First-principles data

Mg3HgS2Se2 (space group R3m); PBEsol (remark: doubtful); mean electronic dielectric constant ε_∞: 5.704; direction-averaged n(0): 2.388
K2Mg3PbP4 (potassium magnesium lead phosphide) (space group C222); PBEsol (remark: doubtful); mean electronic dielectric constant ε_∞: 8.753; direction-averaged n(0): 2.959
LiBrF2 (space group P63/mmc); PBEsol (remark: doubtful); mean electronic dielectric constant ε_∞: 2.797; direction-averaged n(0): 1.673
Rb2CdFCl3 (space group Immm); r²SCAN; mean electronic dielectric constant ε_∞: 2.574; direction-averaged n(0): 1.604
GaB4As3PSb (space group P1); r²SCAN; mean electronic dielectric constant ε_∞: 10.53; direction-averaged n(0): 3.245
silicon(IV) oxide (space group I-42d), under uniaxial strain of +1% in the [110] direction; LDA; mean electronic dielectric constant ε_∞: 2.225; direction-averaged n(0): 1.492 [observed: unstrained SiO2 (amorphous): electronic permittivity = 2.13; unstrained SiO2 (quartz): refractive index = 1.544 (at 589 nm, uniaxial crystal)]
PdPbF6 (space group R-3m); PBEsol; mean electronic dielectric constant ε_∞: 3.914; direction-averaged n(0): 1.978
Cs2OsO2F4 (space group C2/m), under uniaxial strain of +2.4% in the [001] direction; PBEsol (remark: doubtful); mean electronic dielectric constant ε_∞: 2.736; direction-averaged n(0): 1.654
Cs2AuSb (cesium gold antimonide) (space group Cmcm); r²SCAN; mean electronic dielectric constant ε_∞: 6.392; direction-averaged n(0): 2.528
double perovskite Ba2ScSbO6, +2.25% biaxial (001) strain at constant perpendicular cell length; AM05; mean electronic dielectric constant ε_∞: 4.580; direction-averaged n(0): 2.140; refractive index difference n_e − n_o: 0.006
KMgCuS2 (space group P2/c); PBEsol; mean electronic dielectric constant ε_∞: 4.479; direction-averaged n(0): 2.116; lowest zone-center optical phonon frequency (negative if imaginary): 12.22 cm-1
Au2ZnSiSe2S2 (space group C2), lattice fixed to that of Ag2ZnSiSe2S2; r²SCAN (remark: doubtful: this method may have relaxed the cell to another structure than the given one); mean electronic dielectric constant ε_∞: 7.741
Ca3Ta2O8 (space group R-3m); r²SCAN; mean electronic dielectric constant ε_∞: 3.405; direction-averaged n(0): 1.845; refractive index difference n_e − n_o: 0.039
Bi2Se3 (space group P21/m), -1.5% biaxial strain in the (100) plane; PBEsol (remark: doubtful); mean electronic dielectric constant ε_∞: 16.50; direction-averaged n(0): 4.063 [observed: unstrained Bi2Se3 (R-3m): electronic permittivity = 25.6 (in the basal plane, infrared reflectivity)]
HgMg3SeTe3 (space group Amm2); PBEsol (remark: doubtful); mean electronic dielectric constant ε_∞: 7.115; direction-averaged n(0): 2.667
ordered Rb0.6Li0.4I (space group Immm); AK13; mean electronic dielectric constant ε_∞: 2.698; direction-averaged n(0): 1.643
Be2Zn2TeS3 (space group Cm); PBEsol; mean electronic dielectric constant ε_∞: 6.519; direction-averaged n(0): 2.553
Na3LiH4Se4 (space group P1); r²SCAN+D3(BJ); mean electronic dielectric constant ε_∞: 2.838; direction-averaged n(0): 1.685
Li2MgHfSe4 (lithium magnesium hafnium selenide) (space group P2/m); PBEsol (remark: doubtful); mean electronic dielectric constant ε_∞: 8.602; direction-averaged n(0): 2.933
NaCP (space group Cc); r²SCAN; mean electronic dielectric constant ε_∞: 3.402; direction-averaged n(0): 1.844
ZrGe2C3 (space group Imm2); PBEsol (remark: doubtful); mean electronic dielectric constant ε_∞: 12.06; mean κ_lat (T = 300 K): 44.98 W/mK; isotopically pure lattice thermal conductivity κ_pure at 300 K, averaged over x, y and z: 59.07 W/mK; direction-averaged n(0): 3.472
K2ScSbTeS3 (space group Pm); r²SCAN; mean electronic dielectric constant ε_∞: 7.070; direction-averaged n(0): 2.659
Ti3GeO8 (space group Pmmm); r²SCAN; mean electronic dielectric constant ε_∞: 6.205; direction-averaged n(0): 2.491
KRbLaYS4 (space group P2/m); r²SCAN; mean electronic dielectric constant ε_∞: 4.363; direction-averaged n(0): 2.089
ScSb2Se3SBr (space group Cm); r²SCAN+D3(BJ)-ATM; mean electronic dielectric constant ε_∞: 8.818; direction-averaged n(0): 2.970
MgZnGeS4 (space group I-4); PBEsol; mean electronic dielectric constant ε_∞: 5.812; direction-averaged n(0): 2.411; refractive index difference n_e − n_o: 0.093
Si3GeO8 (space group P1); PBEsol; mean electronic dielectric constant ε_∞: 2.361; direction-averaged n(0): 1.536
SrPdH4 (strontium palladium hydride) (space group Immm); r²SCAN+D3(BJ); mean electronic dielectric constant ε_∞: 5.038; direction-averaged n(0): 2.245
K3Lu3Se2S4 (space group C2/m); PBEsol; mean electronic dielectric constant ε_∞: 5.290; direction-averaged n(0): 2.300
K3Rh3Te5Se (space group Cm); PBEsol (remark: doubtful); mean electronic dielectric constant ε_∞: 16.05; direction-averaged n(0): 4.007
ordered LiCl0.5Br0.5 (space group P-4m2), 2 GPa; LDA; mean electronic dielectric constant ε_∞: 2.803; direction-averaged n(0): 1.674; refractive index difference n_e − n_o: -0.002
K2Mg2PSb (space group P4mm); PBEsol (remark: doubtful); mean electronic dielectric constant ε_∞: 7.074; mean κ_lat (T = 300 K): 2.423 W/mK; κ_L perpendicular to c at 300 K: 3.048 W/mK; lattice thermal conductivity κ_L along c at 300 K: 1.171 W/mK; isotopically pure lattice thermal conductivity κ_pure at 300 K, averaged over x, y and z: 2.450 W/mK; direction-averaged n(0): 2.660